PET-OMat-S (machine-learned potential) run on Cs3RbRhO4 (Cm), +1.8% shear strain between [010] and [100] finished: elastic strain energy = 0.154 meV atom⁻¹, shear stress σ_s = 0.114 GPa
EAM (force field) run on Ag5Au2 (C2/m), -2% biaxial strain in the (100) plane finished: elastic strain energy = 5.797 meV atom⁻¹, avg. in-plane stress (+ = tension) = -2.813 GPa
r2SCAN+D3(BJ) run on carbon dioxide phase I, -1.5% strain applied along the [110] axis finished: cell volume per atom = 13.4 Å³ per atom; vs measured: unstrained CO2 (Pa-3): volume = 14.82 Å³/atom (150 K, diffraction)
DFT-PBEsol run on GaY₃O₆ (Cmc2₁), under 2.5 GPa pressure finished: cell volume per atom = 12.8 Å³ per atom
DFT (r2SCAN) run on Cu₃ClI₂ (Imm2) finished: lowest zone-centre optic mode frequency (negative when imaginary) = 40.43 cm⁻¹
DFT (r2SCAN) run on WAs2 (C2/m) finished: cell volume per atom = 17.0 Å³ per atom
DFT (r2SCAN) run on ZnAuAgPd₂ (Cmcm) finished: a-axis lattice constant = 4.158 Å, b-axis length = 17.96 Å, c = 4.147 Å, ρ = 12.51 g/cm3, mean nearest-neighbor separation = 2.688 Å
MS-B86bl run on ZnAgGd₂ (P4/mmm), -1% equibiaxial strain in (001) finished: theoretical VBM–CBM gap = 0.00 eV
PET-MAD-S 1.6 (machine-learned potential) run on Cu2MgCl4 (Aem2), at 1 GPa finished: cell volume per atom = 21.4 Å³ per atom
optB88-vdW run on In₄N₂AsSb (P-4m2), +1% strain applied along the [100] axis finished: mean density of states in a window of roughly ±0.2 eV centred on E_F = 0.250 states/eV per atom
r2SCAN+D3(BJ) run on NbSeSH (R3m), -1.5% strain applied along the [11-20] axis finished: cell volume per atom = 15.7 Å³ per atom
DFT (r2SCAN) run on Cu2MnCl4 (I-4) finished: effective mass of electrons = 0.35 m_e
DFT (LDA) run on CaCsSbCl₆ (P312) finished: theoretical smallest direct gap = 3.386 eV
mBEEF run on AuLiH₂ (R-3m) finished: cell volume per atom = 10.6 Å³ per atom
SevenNet-l3i5 (machine-learned potential) run on Zn₂Hg₂S₃Te (Cm) finished: cell volume per atom = 25.7 Å³ per atom
hybrid DFT (HSE06) run on Bi₂ScKO₆ (R3), R3 chemical order, 38% hetero-pairs finished: theoretical VBM–CBM gap = 2.14 eV
hybrid DFT (HSE06) run on Cd₂Ag₃CuGe₂S₂Te₆ (P1), under 8 GPa pressure finished: cell volume per atom = 23.7 Å³ per atom
DFT (r2SCAN) run on Sr4CuAuBi2 (P4/mmm) finished: compression modulus = 37 GPa
DFT (r2SCAN) run on Co3Si2 (P4/mmm) finished: mean density of states in a window of roughly ±0.2 eV centred on E_F = 0.359 states/eV per atom, maximum site-projected spin moment = 2.022 μB
DFT (LDA) run on Sb₂B₃N₅ (I-4m2) (remark: doubtful: it includes the strain energy of another functional's geometry) finished: enthalpy of formation = -0.25 eV per atom
DFT-PBEsol run on NiNbAs (P-62m) finished: elastic constant C33 = 253.4 GPa, elastic constant C44 = 96.54 GPa, ν_H = 0.337, polycrystalline longitudinal elastic wave velocity v_l = 5.830 km/s, polycrystalline shear wave velocity = 2.892 km/s, θ_D^el = 401.7 K
DFT (r2SCAN) run on Cd₂Hg₂SeTe₃ (P3m1) finished: enthalpy of formation = -0.37 eV per atom
MACE-MPA-0 (machine-learned potential) run on Cu₄PtCo₃ (P2/m) finished: cell volume per atom = 12.2 Å³ per atom
HSEsol run on Au₃Li₂Er (P4/mmm), lattice parameters set to LaLi₂Au₃ values finished: theoretical VBM–CBM gap = 0.00 eV
MACE-MPA-0 (machine-learned potential) run on VTi₃S₆ (R-3) finished: cell volume per atom = 17.3 Å³ per atom
TASK run on GeSe₂ (germanium(IV) selenide) (P4₁2₁2), applied [100]–[001] shear of +4.5% finished: median optical transition energy E_med = 5.591 eV
PET-MAD-S 1.6 (machine-learned potential) run on Cd₃BeSeTe₃ (Amm2) finished: lowest zone-centre optic mode frequency (negative when imaginary) = 33.78 cm⁻¹
DFT (r2SCAN) run on WNbTa₆C₄N₄ (Fmm2) finished: cell volume per atom = 11.0 Å³ per atom
rev-vdW-DF2 run on PdPt₃Te₈ (R-3m) finished: cell volume per atom = 26.7 Å³ per atom
DFT (r2SCAN) run on BiCu₂LaO₂Se₂ (P4mm) finished: enthalpy of formation = -1.49 eV per atom
v2-sregTM run on Ti2CoCu (P4/mmm) finished: theoretical VBM–CBM gap = 0.00 eV
hybrid DFT (HSE06) run on Pt₅La₂Si₂ (P4/mmm) finished: cell volume per atom = 18.5 Å³ per atom